Simulation summary

According to PET-OMat-S (machine-learned potential), SrMgAl4 (P6/mmm) has a volume of 22.8 Å³/atom.

According to DD-r2SCANH, the point defect Ge_Sn⁰ in SnHf2GeO8 (Pmmm) (simulation box of 48 atoms) has a calculated widest gap near the Fermi level of 4.345 eV and a calculated gap between filled and empty levels of 4.345 eV.

At the r2SCAN level, Sb substituting for Te in SrCuTeF (P4/nmm) (1 in 8) shows a calculated widest gap near the Fermi level of 1.609 eV and a calculated gap between filled and empty levels of 0.000 eV.

At the HSE06 level, Co substituting for Pd in RhPdGa (I4mm) (1 in 9) shows a density of states within about 0.4 eV of the Fermi level of 0.407 states/eV per atom, a spin polarisation near the Fermi level of -2.77 %, a net spin moment of the cell of 2.248 μB and a largest spin moment on one atom of 2.064 μB.

According to HSE06, Au2Ba5O8 (I4/mmm) has a formation energy of -1.95 eV/atom.

At the MACE-MPA-0 (machine-learned potential) level, the point defect Vac_O⁰ in HgIr2O6 (P-31m) (supercell size: 27 atoms, reference: pure elements) shows a formation energy of 2.51 eV.

At the AM05 level, HgMgI2 (R-3m) (remark: doubtful: it includes the strain energy of another functional's geometry) shows a formation energy of -0.74 eV/atom.

According to LDA, the GePbC(11-20) surface (P-3m1) (thickness t = 7.7 Å) (remark: doubtful) has a density of states within about 0.2 eV of the Fermi level of 0.513 states/eV per atom.

According to HSE06, bcc Fe (Im-3m) has a density of states within about 0.4 eV of the Fermi level of 0.495 states/eV per atom, a spin polarisation near the Fermi level of -63.84 % and a largest spin moment on one atom of 2.776 μB. Experiment gives Fe (Im-3m) an ordered moment of 2.2 μB (bcc, for Fe, 0 K, neutron diffraction).

At the HSE06 level, the point defect B_i⁰ in PdSrSb (P6_3/mmc) (supercell size: 24 atoms, reference: pure elements) (remark: doubtful: it includes the strain energy of another functional's geometry) shows a formation energy of 1.12 eV.

According to optB88-vdW, the point defect Zn_Ni in Ni2PdS4 (I4_1/amd) (sublattice concentration 1/8) has a density of states within about 0.4 eV of the Fermi level of 0.547 states/eV per atom.

According to HSE06, the (100) surface of Cs2SnBr4I2 (I4/mmm) (11.9 Å film) has a calculated band gap of 2.19 eV. Measurements on Cs2SnBr4I2 (alloy, Fm-3m) find an optical gap of 1.63 eV (film, UV-vis-NIR absorption edge).

At the PBEsol level, the point defect Na_Ag (site 1 of 3) in SnAg2Se3 (Fdd2) (sublattice concentration 1/8) shows a substitution energy of -1.54 eV.

According to PBEsol, the Mg2SrO3(010) surface (Immm) (thickness t = 4.1 Å) has an ionization energy of 4.97 eV.

At the HSE06 level, the Sn2CdPb2S5(11-20) surface (R-3m) (thickness t = 6.1 Å) shows an electron affinity of 4.37 eV.

According to WC, Ba2NiO4 (I4/mmm) (remark: doubtful: it includes the strain energy of another functional's geometry) has a formation energy of -2.08 eV/atom.

According to HSE06, the point defect Ag_Mg⁰ in AgPd2Mg (P4/mmm) (supercell size: 32 atoms, reference: pure elements) (remark: doubtful: it includes the strain energy of another functional's geometry) has a formation energy of 1.79 eV.

According to SevenNet-l3i5 (machine-learned potential), Au3Cu9Pd2 (I4/mmm) has a bulk modulus of 124 GPa.

At the r2SCAN+rVV10 level, the point defect Br_Te (site 2 of 7) in Pd3HfTe7Se (P3m1) (sublattice concentration 1/21) shows a lattice constant a of 3.978 Å, a lattice constant c of 22.66 Å, a mean distance from the doped site to its 3 nearest neighbours of 2.768 Å and a change in volume per atom of 0.287 %.

According to r2SCAN, BaCaMnCoO5 (I4/mmm) has a calculated band gap of 0.00 eV.

According to LDA, the Al4CuNi2(010) surface (Amm2) (thickness t = 6.9 Å) (remark: doubtful: it includes the strain energy of another functional's geometry) has a surface energy of 2.20 J/m2.

According to PBEsol, a neutral Nb interstitial in Cs5Nb2S4Br9 (Immm) (40-atom cell) has a net spin moment of the cell of 1 μB and a largest spin moment on one atom of 0.242 μB.

At the r2SCAN level, the scheelite-type VScO4(001) surface (I4_1/a) (thickness t = 5.3 Å) shows an electron affinity of 4.84 eV.

At the rev-vdW-DF2 level, a (10-10) film of Pd2LaMgGe2 (approximately 8 Å thick, indexed in the unit cell of the ordered structure) shows a density of states within about 0.2 eV of the Fermi level of 0.575 states/eV per atom.

According to HSE06, Co5IrCu2Al6 (Pm) has a net magnetic moment of 0.62 μB/atom.

At the HSE06 level, the (001) surface of YZr4N4 (I4/m) (9.1 Å film) shows a calculated band gap of 0.00 eV.

According to EAM (force field), TiTaMo2 (P4mm) has an elastic constant C44 of 100.2 GPa, a Poisson's ratio (Hill average) of 0.313, a longitudinal speed of sound in a polycrystal of 5.437 km/s, a transverse speed of sound in a polycrystal of 2.839 km/s and an elastic Debye temperature of 371.2 K.

At the HSE06 level, PbInClI2 (Cmcm) shows a calculated smallest direct gap of 2.802 eV.

At the r2SCAN+SOC level, Al6CuPt3 (P3m1) (remark: doubtful: it includes the strain energy of another functional's geometry) shows a formation energy of -0.87 eV/atom.

At the rev-vdW-DF2 level, the point defect Vac_Ga⁰ (9-fold site) in Ga4Co2Hf3 (P3) (supercell size: 27 atoms, reference: pure elements) (remark: doubtful: it includes the strain energy of another functional's geometry) shows a formation energy of 1.57 eV.

According to PBEsol, Al6CuCo5 (Cmmm) (remark: without LO-TO splitting) has a highest zone-center phonon frequency of 378 cm-1.

At the LDA level, the RhAsS(110) surface (P2_13) (thickness t = 8.1 Å) (remark: doubtful: it includes the strain energy of another functional's geometry) shows a surface energy of 1.88 J/m2.